## Cs2Pb2Te3 [C2/c]
r2SCAN+rVV10 results
average volume per atom: 43 Å³/atom

## Ti₁₆Zn₁₆O₄₇Te [P1, #1], spin-paired calculation
r2SCANh results
average volume per atom: 11 Å³/atom

## CuAgSe₂ [C2/m, #12]
DFT (r2SCAN) results
average volume per atom: 21 Å³/atom

## Zr₃GeO₈ [I4̄2m, #121]
hybrid DFT (HSE06) results
average volume per atom: 11 Å³/atom
expt.: volume 10.91 Å³/atom (diffraction)

## Sn₃CoAg₈Te₄S₈ [Fmm2, #42]
r2SCAN+rVV10 results
average volume per atom: 26 Å³/atom

## CuHg2AlSe4 [I-4]
hybrid DFT (HSE06) results
average volume per atom: 25 Å³/atom

## ordered SbTe₀.₅S₂.₅ [Pmmn, #59]
r2SCAN+rVV10 results
average volume per atom: 27 Å³/atom

## WC-type VN [P6̄m2, #187]
DFT (r2SCAN) results
average volume per atom: 8 Å³/atom
expt.: VN (Fm-3m): volume 8.77 Å³/atom (diffraction)

## SbAs₃Te₆ [P2₁/m, #11]
r2SCAN+rVV10 results
average volume per atom: 30 Å³/atom

## Sn₂Au₇ [R3̄m, #166]
DFT (r2SCAN) results
average volume per atom: 21 Å³/atom

## ZnCdMg₁₄O₁₆ [P4/mmm, #123]
r2SCANh results
average volume per atom: 10 Å³/atom

## Cu₂S [P4₃2₁2, #96]
DFT (r2SCAN) results
average volume per atom: 15 Å³/atom
expt.: volume 15.02 Å³/atom (diffraction)

## Ti₁₆CaC₈As₇ [P6̄m2, #187]
DFT (r2SCAN) results
average volume per atom: 14 Å³/atom

## RuOs [P-6m2]
DFT (r2SCAN) results
average volume per atom: 14 Å³/atom

## RuSr₃NaO₆ [R3̄c, #167]
DFT (r2SCAN) results
average volume per atom: 14 Å³/atom
expt.: volume 13.94 Å³/atom (diffraction)

## Ru₂Sm₃Ge₄ [C2/m, #12]
DFT (r2SCAN) results
average volume per atom: 21 Å³/atom
expt.: volume 20.09 Å³/atom (diffraction)

## Mg32Pt16GaSn15 [Fmm2]
DFT (r2SCAN) results
average volume per atom: 19 Å³/atom

## ZnHf₄N₂ [R3̄m, #166]
r2SCAN+rVV10 results
average volume per atom: 15 Å³/atom

## CuEr₂Ge₄O₁₂ [P1̄, #2]
DFT (r2SCAN) results
average volume per atom: 13 Å³/atom
expt.: volume 13.07 Å³/atom (diffraction)

## Tm₄N₃Se [R3̄m, #166]
hybrid DFT (HSE06) results
average volume per atom: 16 Å³/atom

## Ir₂Fe₃ [C2/m, #12]
DFT (r2SCAN) results
average volume per atom: 13 Å³/atom

## CoSbTe [P213]
r2SCAN+rVV10 results
average volume per atom: 20 Å³/atom

## weberite Sr₂Sb₂O₇
r2SCAN+rVV10 results
average volume per atom: 14 Å³/atom

## AgLiO [I4/mmm, #139]
r2SCAN+rVV10 results
average volume per atom: 13 Å³/atom